Calculated properties

| Crystal | Space group | Case | Method | Remark | Result | experimental value |
|---|---|---|---|---|---|---|
| rhombohedral Fe₂NiNa₂O₅ | R3m | - | r2SCAN+U | the magnetic order is undecided | net magnetic moment 0.2 μB per atom | - |
| triclinic Mo₂FeMgO₈ | P1 | - | r2SCAN+U | - | volume 11 Å³ per atom | - |
| tetragonal ZnF₂ | P4₂/nmc | - | rev-vdW-DF2 | - | formation energy -2.3 eV per atom | ZnF2 (P42/mnm): formation enthalpy = -764.4 kJ/mol (298 K, fluorine bomb calorimetry) |
| trigonal CdSO₄ | P3₁21 | - | r²SCAN | - | volume 12 Å³ per atom | CdSO4 (Pmn21): volume = 12.12 Å³/atom (diffraction) |
| rhombohedral V₃NbO₆ | R3 | transition: Curie | r2SCAN+U fit to orders | - | mean-field Curie temperature by the fit to orders 612 K; Curie-Weiss temperature by the fit to orders -436 K; magnon bandwidth by the fit to orders 176 meV; spin-wave stiffness by the fit to orders 536 meV Å² | - |
| tetragonal SnCsBr₃ | I4/mcm | - | r2SCAN+rVV10 | - | density 4.29 g/cm³; energy above competing phases 1 meV/atom; cohesive energy 3.09 eV/atom | - |
| monoclinic Mg₃Li₂Sb₄O₁₄ | Cm | - | a learned potential, which relaxed it where DFT didn't | - | volume, as a learned potential alone relaxes it 10.54 Å³ per atom; formation energy, as a learned potential alone relaxes it -2.128 eV per atom; energy above rivals, as a learned potential alone relaxes it 80 meV per atom | - |
| Ba2HfNbO6 | Fm-3m | u: 3.9, j: 0.35, bands: r2scan, kelvin: 600 | r2SCAN+DMFT on the frontier bands at 600 K with U = 3.9 eV and J = 0.35 eV, paramagnetic | - | paramagnet's lasting local moment along one axis by DMFT on the frontier bands 1 μB | - |
| hexagonal RuLuB₄ | P6̄2m | - | PBE | - | volume 10 Å³ per atom | - |
| cubic LaN | Fm3̄m | - | r2SCAN+rVV10 | - | net magnetic moment 0.0 μB per atom | - |
| hexagonal Li₆BN₃ | P6₃/m | - | HSE06 | - | computed least direct gap 4.36 eV | - |
| monoclinic MgKBr₃ | Pm | - | r²SCAN | - | volume 34 Å³ per atom | - |
| Cs2TlYI6 | Fm-3m | - | HSEsol | - | computed band gap 3.7 eV | - |
| monoclinic AlCl₃ | C2/m | - | r2SCAN+rVV10 | - | formation energy -1.9 eV per atom | formation enthalpy = -704.3 kJ/mol (298.15 K, evaluated thermochemical table) |
| rhombohedral MgCeF₆ | R3̄ | - | r2SCAN+U | - | bulk modulus 9 GPa | - |
| monoclinic ordered K₀.₅Na₀.₅VO₃ | C2/c | - | PBE | - | volume 16 Å³ per atom | volume = 15.07 Å³/atom (296 K, diffraction) |
| BaZn2(PO4)2 | P-3 | - | r²SCAN | - | net magnetic moment 0.0 μB per atom | - |
| YbCuSi | P63/mmc | - | r²SCAN | - | volume 19 Å³ per atom | volume = 17.60 Å³/atom (diffraction) |
| TaNbB4 | P6/mmm | - | PBE | - | formation energy -0.7 eV per atom | - |
| monoclinic TlFr₄IBr₄ | Cm | - | r2SCAN+rVV10 | - | density 6.37 g/cm³ | - |
| triclinic WCrMn₂O₆ | P1 | - | r2SCAN+U | - | formation energy -2.1 eV per atom | - |
| tetragonal MnKTe₂ | I4̄m2 | - | r2SCANh | - | net magnetic moment 1.0 μB per atom | - |
| CsBa2Fe2F11 | I4/mmm | - | r2SCAN+U | - | largest atomic moment 4.06 μB; magnetisation 0.00 T; lead of parallel spins over the best other order -27 meV per magnetic atom | - |
| rhombohedral NdTlS₂ | R3̄m | - | HSE06 | 4f levels left out | computed least direct gap 3.04 eV; computed band gap with spin-orbit coupling 2.26 eV | - |
| orthorhombic PaKF₆ | Cmme | - | HSE06 | - | computed band gap 6.5 eV | - |
| tetragonal Cu₂CaO₂ | I4₁/amd | - | HSE06 | - | computed least direct gap 2.68 eV | - |
| CsSb | P212121 | - | r2SCAN+D3 | - | formation energy -0.6 eV per atom | - |
| orthorhombic ThCuTlTe₃ | Cmcm | - | HSE06 | - | computed band gap 1.6 eV | - |
| monoclinic ordered LaBr₀.₅Cl₂.₅ | Pm | - | r2SCAN+rVV10 | - | net magnetic moment 0.0 μB per atom | - |
| vacancy-ordered double perovskite HfRb₂Br₆ | Fm3̄m | gap: HSE06, wavelength: 589, thickness: 500 | r2SCAN+rVV10 with independent particles and HSE06's gap, where absorption reaches 1 per μm | - | photon energy at which absorption reaches 1 per μm 4.41 eV | - |
| rhombohedral Fe₃Ba₂NaO₇ | R3 | - | r²SCAN | - | largest atomic moment 3.54 μB; magnetisation 0.00 T; lead of parallel spins over the best other order -162 meV per magnetic atom | - |
| orthorhombic Ac₃NS₃ | Pmmn | - | r²SCAN | - | formation energy -2.2 eV per atom | - |